As measured, CdIn2Te4 (I-4) has a volume of 34.10 Å³/atom (diffraction).
Q: What does DFT-r2SCAN give for defect chalcopyrite cadmium indium telluride?
A: The cell volume per atom is 36 Å^3/atom.

Task: estimate the HSEsol result for trigonal lithium hexafluoroplumbate(IV) in P-31m, #162.
Answer: ΔHf -2.5 eV per atom

Task: estimate the DFT-r2SCAN result for rhombohedral LiFePdF6 in R3, #146.
Answer: cell volume per atom 12 Å^3/atom

Q: What does DFT-HSE06 give for TbHO in Pnma (remark: 4f levels left out)?
A: The calculated bandgap energy is 4.0 eV.

Task: estimate the DFT-PBE result for V5SiB2 in I4/mcm.
Answer: D_calc 5.63 g/cm³, signed distance to the hull of all other phases (positive above) -38 meV/atom, cohesive energy (E_coh) 6.20 eV per atom and DOS at the Fermi level 0.47 per eV per atom

Task: estimate the DFT-HSE06 result for trigonal Ba2AuH3 in P-3m1, #164.
Answer: calculated bandgap energy 1.3 eV

Task: estimate the DFT-HSE06 result for MgI2 in Pa-3.
Answer: calculated bandgap energy 2.7 eV

Q: What does DFT-r2SCAN give for rhombohedral Hf2HgS in R-3m, #166?
A: The G is 60 GPa and the E-modulus is 156 GPa.